DFT results

formula  symmetry  system  functional  remark  result  lab value
double perovskite Sr2InTaO6  -  substitutional lanthanum on the strontium site  r2SCAN with HSE06 band edges  -  (+1/0) level relative to the valence band maximum 4.98 eV; (+1/0) level's depth below the conduction band minimum 0.86 eV  -
(101)-oriented Ba11In6O3 surface  I4/mcm, #140  outermost layer Ba, subsurface Ba and In2O and, on the other side, outermost layer 2 Ba, subsurface Ba and In  DFT-r2SCAN  -  averaged surface energy E_surf 0.58 J m⁻²; azimuthally averaged mean surface stress (tensile > 0) 0.1 N/m  -
Nb0.25V0.75Al3  I4/mmm  random alloy  DFT-r2SCAN  -  mean first-shell distance R for Nb–Al pairs 2.79 Å; mean first-shell distance R for V–Al pairs 2.75 Å  -
zinc-blende GaAs  F-43m  Si on As's site next to Si on As's site  DFT-r2SCAN  -  (0/-1) level relative to the valence band maximum 0.08 eV; (-1/-2) level relative to the valence band maximum 0.25 eV  -
(01-18)-oriented CuPt-type In0.5Ga0.5P surface  -  outermost layer P, subsurface InGaP, from the bulk band edges  DFT-HSE06  -  E_vac − E_VBM 5.6 eV  -
(001)-oriented ordered Hf0.25Zr0.75O2 surface  I-42m, #121  outermost layer 2 O, subsurface HfZr, from the bulk band edges  DFT-HSE06  -  E_vac − E_CBM 3.1 eV  -
ordered Mg0.75Cd0.25Te  P-4m2, #115  substitutional aluminum on the magnesium site, 2f position, fractional coordinates 0.5, 0.5, 0.25, optimal growth conditions for forming this defect  r2SCAN+rVV10 with HSE06 band edges  -  formation energy in the +1 charge state with the Fermi level at the valence band maximum -1.28 eV; formation energy in the -1 charge state with the Fermi level at the valence band maximum 3.76 eV  -
(001)-oriented CaFe3O5 surface  Cmcm, #63  outermost layer a half layer of Fe, subsurface O  r2SCAN+U  -  surface energy per unit area 1.4 J m⁻²  -
(20-1)-oriented K2Y4Cu4Se9 surface  C2/m, #12  outermost layer K, subsurface a half layer of Se, Se, Cu and YCu  DFT-r2SCAN  -  displacement of surface potassium atoms away from the middle of the slab -0.50 Å  -
beta-Si3N4  P63/m  P on Si's site next to a vacancy of N  PBE0  P_Si–v_N can rearrange into a lower defect  (+2/0) level relative to the valence band maximum 2.12 eV  -
ordered Hf0.125Ti0.875N  Fm-3m, #225  Ba in dilute solid solution  DFT-r2SCAN  it replaces Ti  heat of solution ΔH_sol at the solubility limit 6.58 eV; volume change 19.1 Å³ per solute atom  -
(11-20)-oriented AgC2N3 surface  P3121, #152  outermost layer N, subsurface 2 C, 2 N, N, 2 Ag (out of Ag3C2N4) and 2 C, from the bulk band edges  DFT-HSE06  -  E_vac − E_CBM 3.0 eV  -
(0001)-oriented BiRhGeO6 surface  P-31c, #163  outermost layer a half layer of Bi, subsurface 3 O  DFT-r2SCAN  -  displacement of surface bismuth atoms away from the middle of the slab -0.33 Å  -
Ba2BiInSe5  Cmc21, #36  neutral indium-site vacancy, indium chemical potential at its upper limit  r2SCAN+rVV10  -  unrelaxed E_form 4.99 eV; change in total magnetic moment 1 μ_B  -
α-Li3BO3  -  substitutional beryllium on the boron site  DFT-HSE06  further charges may be stable  (+1/0) level relative to the valence band maximum 1.14 eV; (+1/0) level's depth below the conduction band minimum 6.13 eV; (0/-1) level relative to the valence band maximum 1.47 eV; (0/-1) level's depth below the conduction band minimum 5.80 eV  -
Cu3WO6  Pa-3, #205  -  DFT-r2SCAN  -  volume per atom 12 Å^3/atom  volume 11.75 Å³/atom (diffraction)
zinc-blende ZnSe  F-43m, #216  substitutional tantalum on the zinc site  DD-RSH-CAM  -  FWHM at 300 K of the luminescence from electron capture by a centre of charge +2 0.32 eV  -
(012)-oriented YSeF surface  P21/m, #11  outermost layer F, subsurface Se, from the bulk band edges  DFT-r2SCAN  -  E_vac − E_CBM 3.4 eV  -
Mg2Ge0.886Si0.114  Fm-3m  random alloy  DFT-r2SCAN  -  mean first-shell distance R for Mg–Ge pairs 2.76 Å; mean first-shell distance R for Mg–Si pairs 2.75 Å  -
rhombohedral LaAlO3  R-3c  Hf on Al's site next to a vacancy of La  PBE0  -  Eb (positive if bound) for Hf_Al^• + V_La′′ -> (Hf_Al-V_La)′ 0.70 eV; Eb (positive if bound) for Hf_Al^• + V_La′′′ -> (Hf_Al-V_La)′′ 0.78 eV  -
Ba3(BO3)As  P63/mmc  (10-13) surface, ending in half a plane of As over BaO3, from the bulk band edges  DFT-r2SCAN  -  E_vac − E_CBM 1.4 eV  -
Zr2VMo3  R-3m  (01-12) surface, ending in VMo over Zr and, on the other side, ending in Zr over 2 Mo  DFT-r2SCAN  -  averaged surface energy E_surf 2.75 J m⁻²; azimuthally averaged mean surface stress (tensile > 0) 2.4 N/m  -
Ba3Ca2Si2N6  C2/c, #15  silicon-site vacancy, optimal growth conditions for forming the defect  r2SCAN with HSE06 band edges  -  formation energy in the -3 charge state with the Fermi level at the valence band maximum 10.14 eV; formation energy in the -4 charge state with the Fermi level at the valence band maximum 12.13 eV  -
sudburyite (PdSb)  P63/mmc  (10-11) surface, ending in Sb over Pd  DFT-r2SCAN  -  vacuum work function 4.7 eV  -